Simulation summary

HfSnS4 (space group P-3m1) by CAM-B3LYP → calculated smallest direct gap 5.419 eV
In5NP3As (space group Imm2) by HSE06 → calculated smallest direct gap 0.555 eV
SrMg2As2 (space group P-3m1) by HSE06 → calculated smallest direct gap 2.345 eV
SnSi11 (space group P-4m2) by HSE06 → calculated smallest direct gap 0.907 eV
InGaBP3 (space group P3m1), -1% [0001] uniaxial strain by GW (G0W0@PBEsol) → calculated smallest direct gap 0.694 eV
MgHg4Se5 (space group R3m) by B3LYP+SOC → calculated smallest direct gap 0.245 eV
Cd6SeTe5 (space group P-4m2) by B3PW91 → calculated smallest direct gap 1.787 eV
Cu2CdTiS4 (space group I-42m), -1.5% uniaxial strain along [100] by HSE06 → calculated smallest direct gap 1.819 eV
Ag2CO3 (space group P21/m), +1.5% biaxial strain in the (010) plane, other dimensions held by PBEsol → calculated smallest direct gap 1.191 eV
Mg2Ga2Se5 (space group P-3m1) by r²SCAN+D4 → calculated smallest direct gap 0.933 eV
PbHg3Se2Te2 (space group Cm) by PBEsol0 → calculated smallest direct gap 1.392 eV
Cd2Zn3S2Te3 (space group R3m), +1.6% biaxial strain in the (0001) plane by PBEsol → calculated smallest direct gap 0.163 eV
AgCd2InS4 (space group I-42m) by evGW0@PBEsol → calculated smallest direct gap 1.569 eV
In3AlSbAs3 (space group R3m) by LC-ωPBE+SOC → calculated smallest direct gap 4.944 eV
CsI2 (space group C2/m) by r²SCAN+D3(BJ)-ATM+SOC → calculated smallest direct gap 1.600 eV
CaSn5Te6 (space group C2/m) by r2SCAN → calculated smallest direct gap 0.573 eV
Ga3Al3P4As2 (space group P3m1) by HSE12 → calculated smallest direct gap 2.737 eV
Sr2IrH5 (space group I4mm) by DD-RSH-CAM → calculated smallest direct gap 1.606 eV
AlN (space group R3m), +0.8% [0001] uniaxial strain by vdW-DF-cx → calculated smallest direct gap 4.176 eV [measured: AlN (F-43m): smallest direct gap 5.93 eV (film, spectroscopic ellipsometry)]
Ba2BeN2 (space group I4/mmm) by HSE06 → calculated smallest direct gap 1.616 eV
BeTe (space group P-3m1) by HSE06+D3 → calculated smallest direct gap 3.460 eV [measured: BeTe (F-43m): smallest direct gap 4.2 eV]
In2GeBr2I2 (space group C2/m), same cell size and shape as In2SnBr2I2 by HSE06 → calculated smallest direct gap 1.847 eV
ScAl3C3 (space group P63/mmc) by r²SCAN0 → calculated smallest direct gap 3.213 eV
Al2O3 (space group R3m) by vdW-DF3-opt2 → calculated smallest direct gap 4.063 eV [measured: Al2O3 (α (sapphire), R-3c): band gap 8.8 eV]